HSE06 hybrid DFT run on tetragonal Ba₂UCuO₆ (I4/m), (100)-oriented surface, film 5.7 angstroms in thickness finished: computed band gap = 2.8 eV
r2SCAN meta-GGA run on tetragonal NbZn₂Ga (P4/mmm) finished: density of states within about 0.4 eV of the Fermi level = 0.211 states/eV per atom
HSE03+SOC run on ZrTaSi, (001) film, about 7 Å thick (on the ordered crystal's own axes) finished: density of states within about 0.2 eV of the Fermi level = 0.534 states/eV per atom
HSEsol run on Pd₂Ni₆N, slab cut parallel to the (111) plane, around 8 Å in thickness, indices relative to the ordered structure's axes, outermost Ni exchanged for V (remark: doubtful: this k-mesh is coarse for a metal) finished: work function = 5.0 eV
DFT-LDA run on rhombohedral CdPbO₃ (R3̄) (remark: doubtful: it includes the strain energy of another functional's geometry) finished: formation energy = -1.2 eV per atom
r2SCAN+rVV10 run on tetragonal Hf₄NbN₄ (I4/m) finished: density of states within about 0.2 eV of the Fermi level = 0.297 states/eV per atom
TM run on orthorhombic HfVZrCrN₄ (Pmm2) (remark: doubtful: the cell and its end members may not have kept one structure) finished: energy of mixing from Hf2ZrCrN4 and V2ZrCrN4 in the Pmmm structure = -41.76 meV/atom
HSE12 run on Pd8AuSn2 (P-1), Ga substituting for Sn, 1 in 6 finished: density of states within about 0.4 eV of the Fermi level = 0.271 states/eV per atom
GAM run on orthorhombic FePd₅Cu₆ (Immm), (001)-oriented surface, film 17.2 angstroms in thickness finished: magnetic moment = 0.3 μB per atom
DFT (PBEsol) run on monoclinic CaMgF₄ (C2/c), V_Mg⁰, supercell of 24 atoms finished: computed widest gap near the Fermi level = 6.165 eV, computed gap between filled and empty levels = 0.000 eV
r2SCAN meta-GGA run on trigonal Ta₂WSe₄Te₂ (P3m1), S_Te (site 1 of 2), substituted fraction x = 1/8 (remark: doubtful: the cells may differ in a second way, such as a distortion that only some of them made, so their differences needn't come from the stated change) finished: density of states within about 0.4 eV of the Fermi level = 0.480 states/eV per atom
DFT (PBEsol) run on NiAl2O4 (Imma) (remark: doubtful: two programs disagree under PBEsol) finished: computed widest gap near the Fermi level = 0.908 eV, computed gap between filled and empty levels = 0.908 eV; vs measured: NiAl2O4 (spinel, Fd-3m): optical gap = 3.34 eV (ceramic, 298 K, UV-Vis absorption)
vdW-DF-cx run on orthorhombic MoPt₂Si₃ (Pmc2₁), vanadium at the molybdenum position, substituted fraction x = 1/4 (remark: doubtful: it includes the strain energy of another functional's geometry) finished: substitution energy = 0.0 eV
r2SCAN meta-GGA run on cubic CoV (Pm3̄m) finished: lattice constant a = 2.889 Å
optPBE-vdW run on La2Pd3AuAs4 (P-4m2) finished: density of states within about 0.4 eV of the Fermi level = 0.385 states/eV per atom
BEEF-vdW run on rhombohedral Mg₄PdZn₂ (R3̄m), (0001)-oriented surface, film 21.6 angstroms in thickness finished: work function = 3.6 eV
HSE06 hybrid DFT run on tetragonal CaAlSi (I4₁md), (100)-oriented surface, film 12.6 angstroms in thickness finished: density of states within about 0.2 eV of the Fermi level = 0.292 states/eV per atom
HISS run on orthorhombic FePd₂Ni₅ (Pbam), Ni_Fe⁰, supercell of 32 atoms (remark: doubtful: the cells may be in different spin or electronic states, so their differences needn't come from the stated change) finished: density of states within about 0.4 eV of the Fermi level = 0.218 states/eV per atom, spin polarisation near the Fermi level = -19.96 %, net spin moment of the cell = 31.91 μB
DFT (PBEsol) run on Heusler DyPd₂In finished: volume = 19 Å³ per atom; vs measured: volume = 18.97 Å³/atom (diffraction)
r2SCAN meta-GGA run on ZnGa2SnN4 (Pmm2), Pb substituting for Sn, 1 in 4 finished: substitution energy = 1.9 eV
r2SCAN meta-GGA run on Fe₂Pd₆Ag, slab cut parallel to the (001) plane, approximately 8 Å thick, indexed in the unit cell of the ordered structure finished: magnetic moment = 1.0 μB per atom
DFT (PBEsol) run on monoclinic Hf₂Au₈Zn (C2/m), Znᵢ⁰, 33-atom supercell, referenced to the pure elements finished: formation energy = 0.4 eV
MACE-MPA-0 (machine-learned potential) run on HfTe3 (P21/m), Bi substituting for Hf, 1 in 8 (remark: doubtful: it includes the strain energy of another functional's geometry) finished: substitution energy = 2.6 eV
r2SCAN+D3(BJ) run on V6RuPd (Pm-3), neutral V-on-Ru antisite, 32-atom cell, from the pure elements finished: formation energy = 1.1 eV